Simulation summary

r2SCAN gives cubic zinc titanium selenide (ZnTi2Se4) (space group Fd-3m) a volumetric mass density of 5.16 g/cm^3, an E_compound − E_competing phases of 31 meV/atom, a crystal binding energy relative to isolated atoms of 4.18 eV atom⁻¹ and a DOS(EF) of 0.44 per eV per atom.
PBEsol+DMFT at 600 K gives monoclinic manganese vanadium nitride (MnV11N6) (space group Cm) (double counting: following, bands: pbesol, kelvin: 600) a magnetic-ion contribution to the states at the poorer edge of the DMFT gap (0 if there is no gap or a wide band sets it) of 0.00 %.
a learned potential, on a structure that the potential relaxed and DFT didn't gives monoclinic rubidium bismuth copper fluoride (Rb2BiCu3F11) (space group Cm) a MLIP-relaxed volume (no DFT relaxation) of 16.17 Å³/atom, a MLFF formation energy E_form of the MLFF-optimised structure without DFT re-optimisation of -2.226 eV atom⁻¹ and a ΔE_MLIP vs. competing phases (MLIP-relaxed, not DFT-relaxed) of 56 meV/atom.
r2SCAN predicts that NaInO2 (space group R-3m) has a heat of formation of -1.88 eV atom⁻¹.
r2SCAN+rVV10 predicts that orthorhombic tantalum selenide (TaSe) (space group Pnma) has a volumetric mass density of 11.86 g/cm^3, an E_compound − E_competing phases of 200 meV/atom, a crystal binding energy relative to isolated atoms of 6.07 eV atom⁻¹ and a DOS(EF) of 0.28 per eV per atom.
r2SCAN+rVV10 predicts that triclinic GeWTe3 (space group P1) has a cell volume per atom of 27.3 Å³/atom.
r2SCAN gives La2Nb3Sn5 (space group Fmmm) (no spin) a cell volume per atom of 25.2 Å³/atom.
r2SCAN predicts that MgAu3Al5 (space group C2/c) has a volumetric mass density of 7.46 g/cm^3, an E_compound − E_competing phases of 20 meV/atom, a crystal binding energy relative to isolated atoms of 3.79 eV atom⁻¹ and a DOS(EF) of 0.31 per eV per atom.
r2SCAN predicts that Ca2La3Ge5 (space group P-1) has a cell volume per atom of 26.6 Å³/atom.
r2SCAN+rVV10 predicts that RhZn3As3 (space group P21/m) has a heat of formation of -0.25 eV atom⁻¹.
r2SCAN+U predicts that Li10Ni7Co3O20 (space group C2/m) (remark: not an altermagnet) has a current spin polarization along the optimal direction of 0.00 %, a maximum altermagnetic spin splitting of 0.00 eV and an average altermagnetic spin splitting of 0.000 eV.
r2SCAN+rVV10 gives the (110) surface plane of orthorhombic bismuth aluminum telluride (BiAl3Te3) (space group C2221) a VBM depth below vacuum of 5.38 eV.
r2SCAN predicts that YZnGaO4 (space group P4/nbm) has a total magnetic moment per atom of 0.00 Bohr magnetons per atom.
HSE06 gives rhombohedral ordered Mg0.25Zn0.75S (space group R3c) a calculated band gap Eg of 2.53 eV. As measured, Mg0.25Zn0.75S (alloy, P63mc) has a band gap of 3.95 eV (film, 300 K, optical transmission).
r2SCAN predicts that Nb7C2 (space group P-1) (no spin) has a volumetric mass density of 8.02 g/cm^3, a crystal binding energy relative to isolated atoms of 7.06 eV atom⁻¹ and a DOS(EF) of 0.565 per eV per atom.
r2SCAN predicts that CoPdCu3Zn3 (space group R3m) has a volumetric mass density of 9.09 g/cm^3, an E_compound − E_competing phases of 73 meV/atom, a crystal binding energy relative to isolated atoms of 3.25 eV atom⁻¹ and a DOS(EF) of 0.27 per eV per atom.